r2SCAN gives orthorhombic Cu1 Ga2 La1 Pd2 in Cmmm, orthorhombic a reflectance (450 nm) of 45 %, a reflectance (550 nm) of 53 %, a reflectance (633 nm) of 58 % and a reflectance (650 nm) of 59 %.
r2SCAN gives tetragonal Cr1 Pt2 Ru1 in P4/mmm, tetragonal a site moments (Cr) of 2.80 μB, a site moments (Ru) of -0.91 μB and a site moments (Pt) of -0.14 μB.
r2SCAN predicts that monoclinic B2 Ni2 Y1 in C2/c, monoclinic has a formation energy of -0.6 eV/atom.
r2SCAN gives rhombohedral B2 Pd7 Sr3 in R3̄m, rhombohedral a shear modulus of 42.7 GPa, a Young's modulus of 112 GPa, a Poisson ratio of 0.31, a density of 8.09 g/cm³, a hydrostatic bulk modulus of 98.9 GPa and a universal anisotropy index of 0.56.
r2SCAN gives tetragonal Ca1 In3 Pt4 Sr2 in P4̄m2, tetragonal an absorption of a small sphere in water (400 to 700 nm) of 28 μm²/μm³ and an absorption of a small sphere in water (700 to 1350 nm) of 6.9 μm²/μm³.
r2SCAN+U predicts that Ba3VO5 in I4/mcm has a largest spin moment within a sphere of 0.71 μB.
r2SCAN predicts that La3Cu2In3 in C2/m has a plasma frequency of 2.77 eV, a rms Fermi velocity of 2.97 ×10⁵ m/s, a resistivity times mean free path of 21.5 ×10⁻¹⁶ Ω m², a lowest plasma frequency of 2.18 eV, a highest plasma frequency of 3.11 eV and a resistivity times mean free path along best axis of 18.8 ×10⁻¹⁶ Ω m².
r2SCAN+rVV10 predicts that monoclinic C₁₂H₁₂Cu₂N₈ in P2₁/c, monoclinic has a volume of 10 Å³/atom. As measured, it has a volume of 10.61 Å³/atom (123 K, diffraction).